First-principles data

A thin (001)-oriented layer of TiRh (~8 Å thick) was studied in vdW-DF3-opt1, where its density of states within about 0.2 eV of the Fermi energy equals 0.854 states/eV per atom.
a SrPtAuSn₂(100) slab (P4/nmm) (9.4 Å thick film) was studied in DFT (r2SCAN), where its specific surface energy equals 0.8 J/m^2.
Within DFT (PBEsol), the Ge_Ga defect (8-fold site) in La₂YPt₄Ga₃ (C222) (substitution level 1/9) is found to have a density of states within about 0.4 eV of the Fermi energy of 0.629 states/eV per atom.
Within DFT (r2SCAN), the neutral V_O defect (3-fold site) in K₄Hf₅O₁₂ (P-3m1) (42-site supercell) is found to have a mean radial displacement of the defect's first coordination shell (positive outward) of 0.035 Å and a maximum atomic displacement in the host lattice of 0.082 Å.
Within r2SCAN+rVV10, I substituting for Se (6-fold site) in a sheet of Bi2Se2Te (1 in 14) (remark: doubtful) is found to have a work function φ of 4.0 eV.
Within LAK, Mn₄Rh₃AuSb₄ (P-43m) is found to have a total magnetic moment per atom of 1.3 μ_B/atom.
The neutral V_Sr defect in Sr₂UCu₂S₅ (C2/m) (30-site supercell) was studied in DFT (PBEsol), where its net spin magnetic moment per cell equals 4 μ_B and its largest on-site spin moment equals 1.319 μ_B.
Within optB88-vdW, a Zr₄IrGa(100) slab (I422) (6.6 Å thick film) is found to have a density of states within about 0.2 eV of the Fermi energy of 0.996 states/eV per atom.
Within hybrid DFT (HSE06), the As_O defect (site 2 of 2) in Ag₄TeO₄S (P2₁3) (substitution level 1/16) (remark: doubtful: it includes the strain energy of another functional's geometry) is found to have a substitutional energy of 3.8 eV.
Within r2SCAN+rVV10, a PdNi₃In₆(11-20) slab (P3m1) (8.8 Å thick film) (remark: doubtful) is found to have a density of states within about 0.2 eV of the Fermi energy of 0.420 states/eV per atom.
a Ba₂SrPd(010) slab (Immm) (6.1 Å thick film) was studied in DFT (r2SCAN), where its density of states within about 0.2 eV of the Fermi energy equals 0.984 states/eV per atom.
Within DFT (r2SCAN), Cd₃Hg₂Se₂S₃ (Imm2) is found to have an electron effective mass of 0.06 mₑ.
A free-standing 2D crystal of AsP₃ was studied in hybrid DFT (HSE06) (remark: doubtful), where its IP equals 6.3 eV.
Sc4TaS2 (Cmcm) was studied in vdW-DF-cx, where its density of states within about 0.4 eV of the Fermi energy equals 0.903 states/eV per atom.
Within r2SCAN+rVV10, the neutral V_Zr defect in Hf₃Zr₃GaBi₂ (P-62m) (supercell size: 27 atoms, reference: pure elements) is found to have a formation energy E_f of 2.8 eV.
A sheet of Zr2TaSe5Te (Cm) (2 layers) was studied in HSE06+D3(BJ), where its calculated band-gap energy equals 0.0 eV.
Within hybrid DFT (HSE06), Pb₄SSe₃ (P2₁/m) is found to have a calculated band-gap energy of 0.8 eV.
CsNaSe (P4/nmm) was studied in DFT (r2SCAN), where its unit-cell parameter a equals 4.990 Å and its c-axis length equals 8.124 Å. Experimentally, CsNaSe (P4/nmm) has a = 4.99, c = 8.087 Å (diffraction).
Within PET-OMat-S (machine-learned potential), TaVCo₁₀Cu₄ (Cmmm) is found to have a K_0 of 174 GPa.
Within rMS-RPBEl, the In_Ga defect in TiRhPdGa (I-4m2) (substitution level 1/8) (remark: doubtful: it includes the strain energy of another functional's geometry) is found to have a substitutional energy of 0.8 eV.
Within DFT (PBEsol), Al₆NAsSb₄ (C2) is found to have a K_0 of 68 GPa.
A free-standing 2D crystal of SnB₂O₃F₂ (P31m) (1L) was studied in optB88-vdW (remark: doubtful), where its electron affinity χ equals 6.2 eV.
Within DFT (r2SCAN), a neutral Os interstitial in NbOsSb (F-43m) (24-atom cell) (remark: doubtful: the moment doesn't fit the electron count, so bands are partly filled on this k-mesh) is found to have a net spin magnetic moment per cell of 1.778 μ_B and a largest on-site spin moment of 0.211 μ_B.
Within r2SCAN+SOC, a Ti₂Ag₃(100) slab (P4/nmm) (5.0 Å thick film) (remark: doubtful) is found to have a specific surface energy of 1.6 J/m^2.
Within DFT (PBEsol), the neutral Ca_Zn defect in Ca₂Pt₄ZnSi₃ (P-4m2) (supercell size: 40 atoms, reference: pure elements) is found to have a formation energy E_f of 0.6 eV.
a TaPt(110) slab (Cmcm) (10.8 Å thick film) was studied in TASK, where its work function φ equals 3.8 eV.
Within HISS, an Ag₇Cu₃(110) slab (P4/mmm) (8.1 Å thick film) is found to have a calculated band-gap energy of 0.0 eV.
K₂As₃ (Fmmm) was studied in DD-RSH-CAM, where its calculated maximum gap around the Fermi energy equals 1.263 eV and its calculated E_gap (HOMO-LUMO) equals 1.263 eV.
Within DFT (PBEsol), the (100) surface of Ca3Ag2Zn (Cmmm) (5.1 Å film) is found to have a density of states within about 0.2 eV of the Fermi energy of 0.937 states/eV per atom.
Within DFT (PBEsol), the Ni_Ga defect in wolframite-type GaTaO₄ (with 12.5% nickel) is found to have a net spin magnetic moment per cell of 1 μ_B and a largest on-site spin moment of 0.738 μ_B.
Within DFT (r2SCAN), a Hf₃SiC(110) slab (Cmcm) (13.0 Å thick film) is found to have a specific surface energy of 2.6 J/m^2.
Within BLYP, the neutral V_Se defect (6-fold site) in a sheet of In₃Se₄ (28-site supercell) (remark: doubtful) is found to have a work function φ of 5.0 eV.